Simulation summary

Within TASK, Zr5SSe9 (space group P3m1) is found to have a calculated bandgap of 1.07 eV.
RbCsSc2S4 (space group P-6m2) was studied in HSE, where its calculated bandgap equals 2.76 eV.
Within r²SCAN+rVV10, Ru2As3P (space group Pm) is found to have a calculated bandgap of 0.47 eV.
Within r²SCAN, LaInS2 (space group R-3m) (at 0.5 GPa) is found to have a calculated bandgap of 1.75 eV.
HfTi2PdNi3P4 (space group Pm) (+1% biaxial strain in the (001) plane) was studied in HSE, where its calculated bandgap equals 0.00 eV.
cubic inverse perovskite Ca3GeO (+3% biaxial strain in the (001) plane) was studied in HSE, where its calculated bandgap equals 0.30 eV. Experiment gives unstrained Ca3GeO (Imma) a band gap of 0.8 eV (powder, diffuse reflectance).
Within HSE, CdS (space group P4_2/mnm) is found to have a calculated bandgap of 2.36 eV. Experiment gives CdS (greenockite, P63mc) a band gap of 2.4 eV.
SiSe2 (space group P-3m1) (+1.5% biaxial strain in the (0001) plane) was studied in rVV10, where its calculated bandgap equals 0.27 eV. As measured, unstrained SiSe2 (phase not stated) has a band gap of 2.4 eV.